* CuSr2O4 in I4/mmm: r2SCAN bulk modulus B 121 GPa
* Al2MgO4 spinel: a learned potential, quasi-harmonic to first order, on a structure that the potential relaxed and DFT didn't coefficient of linear thermal expansion parallel to c at 300 K (machine learning force field) 5.3 10⁻⁶/K [lab value: linear thermal expansion coefficient 9 10⁻⁶/K (spinel, nominal average)]
* alpha-NbBiO4: HSE06 calculated band gap 4.35 eV [lab value: optical gap 3.08 eV (at an unstated temperature, by diffuse reflectance, on a polycrystal)]
* Ru2AlO6 in P4_2/mnm: r2SCAN density 6.02 g/cm^3, ΔE vs. competing phases -7 meV atom⁻¹, E_coh 5.42 eV atom⁻¹, electronic DOS g(EF) 0.08 per eV per atom
* tetracalcium phosphate (Ca4O9P2): r2SCAN bulk modulus B 85 GPa
* TiCs2S3 in Cmcm: r2SCAN S release energy relative to solid S 2.01 eV per S atom, first-step mass loss due to S release 2.8 %
* weberite Sr2Sb2O7: AFQMC on the volume (with the RPA's size correction) auxiliary-field QMC bulk modulus B 153.1 GPa, AFQMC atomic volume 13.54 Å³ per atom, relative AFQMC correction to the equilibrium volume -0.7 %
* α-SeO2: r²SCAN+rVV10 rigidity modulus 15 GPa, elastic modulus 38 GPa
* Ga2Fe4Tc2C in P4/mmm: r2SCAN mean atomic volume 12.4 Å³ per atom
* NbMo5 in Cmmm, (111) surface: r2SCAN electron work function 3.89 eV
* CaGeF6 in R-3: HSE06 calculated band gap 8.99 eV
* TaAcO4 in I4_1/a: HSE06 calculated Eg (direct) 6.57 eV
* Sc2OS2 in C2/m: r2SCAN rigidity modulus 44 GPa, elastic modulus 110 GPa
* Nb2S in C2/m: r2SCAN rigidity modulus 61 GPa, elastic modulus 161 GPa
* Sc4Ru7Ge6 in Im-3m, (111) surface: r2SCAN surface energy per unit area 1.69 J/m2
* beta-AlCo, (211) surface: r2SCAN surface energy per unit area 2.72 J/m2